Computed values

| crystal | symmetry | system | functional | volume [Å³ per atom] | experimental value |
|---|---|---|---|---|---|
| HfNa2F6 | Immm | - | r2SCAN-L | 12 | - |
| Cd2HgS2Te | Cm | - | r²SCAN | 29 | - |
| AlInS3 | R3m | - | rev-vdW-DF2 | 22 | - |
| Zn3Hg2S2Te3 | R3m | +1.5% uniaxial strain along [1-100] | MACE-MPA-0 (machine-learned potential) | 29 | - |
| Sc2Se | P6_3mc | - | MS-B86bl | 23 | - |
| PdNO2F6 | Cmmm | - | rev-vdW-DF2 | 13 | - |
| TiCu2Al | Fm-3m | +1.2% biaxial strain in the (111) plane | GGA-PBEsol | 14 | unstrained TiCu2Al (Fm-3m): volume 13.66 Å³/atom (diffraction) |
| AuAg4In | Cmmm | - | GGA-PBEsol | 17 | - |
| SiP | P6_3mc | - | r2SCAN+D3(BJ) | 18 | SiP (Cmc21): volume 20.64 Å³/atom (293 K, diffraction) |
| Ga2Ni4ZrHf3Sb2 | C2 | +2.4% uniaxial strain along [001] | SevenNet-0 (machine-learned potential) | 18 | - |
| Rh | Fm-3m | +1% biaxial strain in the (110) plane | OFR2 | 14 | unstrained Rh (Fm-3m): volume 13.75 Å³/atom (diffraction) |
| As2SO2 | P1 | P1 order with 67% unlike pairs | HSE06+D3 | 21 | - |